We ran rVV10 on VPt₂Se₄Te₂ (space group C2/m, monoclinic) and found that its density of states within about 0.2 eV of the Fermi level is 0.571 states/eV per atom, its spin polarisation near the Fermi level is 62.77 % and its largest spin moment on one atom is 1.555 μB.

When ScCo3C (space group Pm-3m) (on the lattice of ScRh3C) is calculated with DFT (LDA), the density of states within about 0.2 eV of the Fermi level is 0.679 states/eV per atom and the largest spin moment on one atom is 0.000 μB.

We ran TPSS on NiAu₂CuSn₂ intermetallic (space group Immm, orthorhombic) (P = 16 GPa) and found that its density of states within about 0.2 eV of the Fermi level is 0.369 states/eV per atom.

We ran DFT (r2SCAN) on Ti₂Zn₂Sn intermetallic (space group Cmmm, orthorhombic) (in the unit cell of Sc₂Zn₂Sn) and found that its density of states within about 0.2 eV of the Fermi level is 0.745 states/eV per atom, its Drude plasma energy (mean over directions) is 2.642 eV and its resistivity times mean free path, ρλ (mean over directions) is 17.92 10⁻¹⁶ Ω m².

We ran DFT (PBEsol) on Ga₂AlPSb₂ (space group P3m1, trigonal) ([11̄00] axis strained uniaxially by -1.5%) and found that its density of states within about 0.2 eV of the Fermi level is 0.043 states/eV per atom, its energy relative to the unstrained cell is 1.509 meV/atom and its uniaxial stress, positive in tension is -1.266 GPa.

We ran SCAN on Ti₃C₂N (space group I4/mmm, tetragonal) and found that its density of states within about 0.2 eV of the Fermi level is 0.247 states/eV per atom.

We ran DFT (PBEsol) on CaYSeS (space group R3m, rhombohedral) ([0001], [11̄00] shear strain component = +3.6%) and found that its density of states within about 0.2 eV of the Fermi level is 0.344 states/eV per atom, its mean Fermi velocity is 6.329 10⁵ m/s, its energy relative to the unstrained cell is 5.937 meV/atom and its shear stress is 2.381 GPa.

When BiInSb₂S₆ (space group Imm2, orthorhombic) is calculated with MS-B86bl, the density of states within about 0.2 eV of the Fermi level is 0.371 states/eV per atom.

When L10 VPt is calculated with optB86b-vdW, the density of states within about 0.2 eV of the Fermi level is 0.718 states/eV per atom, the mean Fermi velocity is 4.454 10⁵ m/s, the Drude plasma energy (mean over directions) is 5.615 eV, the Drude plasma energy (in the basal plane) is 5.740 eV, the Drude plasma energy (along c) is 5.357 eV and the resistivity times mean free path, ρλ (mean over directions) is 8.407 10⁻¹⁶ Ω m².

We ran DFT (PBEsol) on HfReSi (hafnium rhenium silicide) (space group P6̄2m, hexagonal) and found that its density of states within about 0.2 eV of the Fermi level is 0.261 states/eV per atom.

We ran DFT (LDA) on RuAl₃ intermetallic (space group Pm3̄n, cubic) and found that its density of states within about 0.2 eV of the Fermi level is 0.357 states/eV per atom.

When ZrCuPdAu intermetallic (space group Pmmm, orthorhombic) is calculated with r2SCAN+SOC, the density of states within about 0.2 eV of the Fermi level is 1.007 states/eV per atom and the mean Fermi velocity is 2.871 10⁵ m/s.

When TaRu₃ intermetallic (space group P6₃/mmc, hexagonal) is calculated with WC, the density of states within about 0.2 eV of the Fermi level is 1.266 states/eV per atom.

When Cu₂SnS₃ (copper tin sulfide) (space group Imm2, orthorhombic) is calculated with r2SCAN-L, the density of states within about 0.2 eV of the Fermi level is 0.055 states/eV per atom.

When Ti₂S (titanium sulfide) (space group P6₃/mmc, hexagonal) (in the unit cell of Zr₂S) is calculated with DFT (LDA), the density of states within about 0.2 eV of the Fermi level is 0.967 states/eV per atom.

We ran AM05 on TiNbSiGe (space group Pmm2, orthorhombic) (remark: doubtful) and found that its density of states within about 0.2 eV of the Fermi level is 0.589 states/eV per atom and its mean Fermi velocity is 4.634 10⁵ m/s.

We ran PBEsol+SOC on Zr₃Mg₂ intermetallic (space group R3̄m, rhombohedral) and found that its density of states within about 0.2 eV of the Fermi level is 1.375 states/eV per atom.

We ran MS-B86bl on MnV₃P₂ (manganese vanadium phosphide) (space group I4mm, tetragonal) and found that its density of states within about 0.2 eV of the Fermi level is 0.657 states/eV per atom, its spin polarisation near the Fermi level is -11.18 % and its largest spin moment on one atom is 3.120 μB.

When Cu2MnSnSSe3 (space group Cm) is calculated with AM05, the density of states within about 0.2 eV of the Fermi level is 0.112 states/eV per atom, the spin polarisation near the Fermi level is 18.11 % and the largest spin moment on one atom is 4.148 μB.

When HfCoZn intermetallic (space group Cmcm, orthorhombic) (uniaxially strained by +1.5% along [100], zero transverse strain) is calculated with WC, the density of states within about 0.2 eV of the Fermi level is 0.547 states/eV per atom.

When CaZn₂ intermetallic (space group Fd3̄m, cubic) is calculated with DFT (LDA), the density of states within about 0.2 eV of the Fermi level is 0.527 states/eV per atom.

When NbWSSe₃ (space group P3m1, trigonal) is calculated with r2SCAN+D3(BJ), the density of states within about 0.2 eV of the Fermi level is 0.501 states/eV per atom.

When Zn3STe2 (space group P-3m1) is calculated with DFT (r2SCAN), the density of states within about 0.2 eV of the Fermi level is 0.300 states/eV per atom.

We ran DFT (PBEsol) on HgBe₃S₂Te₂ (space group R3m, rhombohedral) and found that its density of states within about 0.2 eV of the Fermi level is 0.190 states/eV per atom.

When Ni₃Sn intermetallic (space group I4/mmm, tetragonal) is calculated with r2SCAN+rVV10, the density of states within about 0.2 eV of the Fermi level is 0.604 states/eV per atom and the mean Fermi velocity is 4.180 10⁵ m/s.

We ran hybrid DFT (HSE06) on Pt2CoAl3 (space group P4/mmm) (-1.5% uniaxial strain along [110]) and found that its density of states within about 0.2 eV of the Fermi level is 0.214 states/eV per atom, its energy relative to the unstrained cell is 1.733 meV/atom and its uniaxial stress, positive in tension is -2.844 GPa.

When TaWN₂ (tantalum tungsten nitride) (space group Cmc2₁, orthorhombic) is calculated with DFT (LDA), the density of states within about 0.2 eV of the Fermi level is 0.407 states/eV per atom.

We ran r2SCAN+rVV10 on SrCr₂C₂ (strontium chromium carbide) (space group I4/mmm, tetragonal) and found that its density of states within about 0.2 eV of the Fermi level is 0.510 states/eV per atom, its spin polarisation near the Fermi level is 26.68 % and its largest spin moment on one atom is 1.760 μB.

We ran DFT (PBEsol) on ErInCu₄ intermetallic (space group F4̄3m, cubic) and found that its density of states within about 0.2 eV of the Fermi level is 1.292 states/eV per atom, its spin polarisation near the Fermi level is -77.56 % and its largest spin moment on one atom is 2.584 μB.

We ran DFT (PBEsol) on Mn3Pt (space group Pm-3m) (+3% biaxial strain in the (110) plane, other dimensions held) (remark: doubtful) and found that its density of states within about 0.2 eV of the Fermi level is 0.641 states/eV per atom, its mean Fermi velocity is 3.684 10⁵ m/s, its spin polarisation near the Fermi level is -14.86 %, its largest spin moment on one atom is 2.730 μB, its energy relative to the unstrained cell is -127.1 meV/atom and its mean in-plane stress, positive in tension is 5.231 GPa. Experiment gives Mn3Pt (Pm-3m) an ordered moment of 3 μB (for Mn, give or take 0.3, at 77 K, by neutron diffraction, on a powder).

When MnCoIrSn intermetallic (space group Pmmm, orthorhombic) is calculated with DFT (PBEsol), the density of states within about 0.2 eV of the Fermi level is 0.699 states/eV per atom, the mean Fermi velocity is 2.297 10⁵ m/s, the spin polarisation near the Fermi level is 5.90 %, the shear modulus (Hill average) is 71.58 GPa, the Young's modulus (Hill average) is 191.2 GPa and the largest spin moment on one atom is 3.430 μB.

When CuSn₂ intermetallic (space group Fm3̄m, cubic) is calculated with vdW-DF-cx (remark: doubtful), the density of states within about 0.2 eV of the Fermi level is 0.505 states/eV per atom and the mean Fermi velocity is 10.76 10⁵ m/s.